SevenNet-l3i5 (machine-learned potential) predicts that CaTeO4 in I4_1/a has a C11 of 126.0 GPa, a C12 of 73.60 GPa, a C13 of 37.53 GPa, a C33 of 103.9 GPa and a C44 of 11.25 GPa.

Measurements on unstrained CsPbBr3 (Pnma) find a volume of 39.66 Å³/atom (293 K, diffraction). DFT-r2SCAN predicts that orthorhombic CsPbBr3 (-1% biaxial strain parallel to (010)) has a cell volume per atom of 38.0 A^3/atom.

In the lab, unstrained SiC (3C, F-43m) shows an electron mass of 0.32 m_e (conductivity). AM05 gives 3C-SiC (+2% biaxial strain parallel to (111)) a m_e* of 0.29 m_e.

DFT (LDA) gives Sr2FeMoSe6 in Fm-3m a DOS within ~0.2 eV of E_F of 0.942 states/eV per atom, a spin polarisation near the Fermi level of -1.14 % and a maximum spin magnetic moment on a single atom of 2.634 μB.

MACE-MPA-0 (machine-learned potential) predicts that ZrAu8 in I4/mmm has a bulk elastic modulus of 130 GPa.

DFT-r2SCAN gives Hg2Zn2S3Te in P4mm a cell volume per atom of 22.1 A^3/atom.

LDA+U gives BaSrCo4O8 in P-3 a maximum spin magnetic moment on a single atom of 2.502 μB.

PET-OMAD-S (machine-learned potential) gives ZrNbCAs in P-3m1 a cell volume per atom of 15.0 A^3/atom.

DFT-HSE06 predicts that Ag3VO4 in P-43m has a calculated band gap of 1.70 eV.

evGW0@r2SCAN gives C15H10O2 in P-1 (under 2 GPa) a calculated minimum direct energy gap of 3.408 eV.

TM gives FeCo2Ge in P4/mmm a calculated band gap of 0.00 eV.

PBEsol+DMFT predicts that LuMoO4 in C2/c has a largest long-lived d-shell local moment in the paramagnetic state of 0.860 μB, a highest instantaneous on-site magnetic moment of the d electrons of 1.640 μB and a quasiparticle mass renormalisation of 3.578.

MEAM (force field) gives L12 VPd3 a min. optical phonon freq. at Γ (imag. as negative) of 143.4 cm⁻¹.

Experiment gives unstrained ZnS (6H, P63mc) a band gap of 3.84 eV. MN12-SX gives 6H-ZnS in P63mc (+1.5% uniaxial strain along [11-20]) a calculated minimum direct energy gap of 3.076 eV.

DFT-r2SCAN gives TiNb2Ru4Al in R-3m (R-3m order with 50% unlike pairs) a DOS within ~0.4 eV of E_F of 0.494 states/eV per atom and an energy per atom referenced to the R-3m-ordered phase with 100% unlike pairs of 15.30 meV/atom.

DFT-PBEsol predicts that Ta11Mo in Immm has a min. optical phonon freq. at Γ (imag. as negative) of 87.34 cm⁻¹.

vdW-DF-C09 predicts that MgLaNi2Ga2 in P-3m1 has a cell volume per atom of 17.7 A^3/atom.

DFT-r2SCAN predicts that InGaAlTe4 in I-4 has a DOS within ~0.4 eV of E_F of 0.250 states/eV per atom.

MACE-MPA-0 (machine-learned potential) predicts that Nb3SnO6 in P6_322 has a VRH shear modulus G of 36.76 GPa, an E_VRH of 101.7 GPa, a C11 of 332.8 GPa, a C12 of 162.4 GPa, a C13 of 68.04 GPa and a C33 of 167.9 GPa.

BEEF-vdW predicts that Mn3Pt7 in C2/m (NSP calculation) has a DOS within ~0.4 eV of E_F of 1.673 states/eV per atom.

SevenNet-l3i5+D3(BJ) (machine-learned potential) gives SbIn3O6 in P2_1/m a formation enthalpy of -1.47 eV atom⁻¹.

In the lab, unstrained Sb2AsS2 (C2/m) shows a volume of 24.04 Å³/atom (diffraction). rVV10 predicts that Sb2AsS2 in C2/m (+1.5% biaxial strain parallel to (100)) has a cell volume per atom of 26.2 A^3/atom.

DFT-PBEsol predicts that PbPd6Bi in P4/mmm has a formation enthalpy of -0.27 eV atom⁻¹.

DFT-PBEsol predicts that Rh2NiCu5 in C2/m has an average distance from the Rh site to its 14 nearest neighbors of 2.674 Å.

DFT-PBEsol gives SrMnP in P4/nmm (under 1.5 GPa) a DOS within ~0.2 eV of E_F of 0.627 states/eV per atom, a spin polarisation near the Fermi level of -35.45 %, a maximum spin magnetic moment on a single atom of 1.545 μB, a MAE per atom (> 0 for easy axis) of 0.101 meV/atom, a K_u of 0.779 MJ/m³ and a μ_orb of the most magnetic element of 0.022 μB.

DFT-HSE06 gives HfSn2PtS8 in P3m1 (ε_biax = +3.6% in the (0001) plane, all other strains zero) an energy at which optical absorption first reaches 10 per micrometre of 2.149 eV, a 589 nm reflectivity of 30.86 %, a real part of the complex refractive index at 589 nm of 3.448, an imaginary refractive index (589 nm) of 0.404, a real part of the complex refractive index at 193 nm of 2.445 and an imaginary refractive index (193 nm) of 1.841.

SevenNet-0 (machine-learned potential) predicts that AgCa2GaTe4 in I-42m (remark: without LO-TO splitting) has an ω_max(Γ) of 191 cm⁻¹.

PET-OMat-S (machine-learned potential) gives Sc2AgZn in Cmcm a bulk elastic modulus of 75 GPa.

HSE06+D3 gives rhombohedral S in R-3 (under 1 GPa) a relative change in volume ΔV/V_0 of -10.91 %.

DFT-PBEsol gives Cu2ZnSiTe4 in Aem2 a cell volume per atom of 26.0 A^3/atom.

EAM (force field) gives Fe6PtNi2 in P-3m1 a bulk elastic modulus of 142 GPa.

MEAM (force field) predicts that FePd in Pm-3m (remark: not the ground state; without LO-TO splitting) has an ω_max(Γ) of 244 cm⁻¹.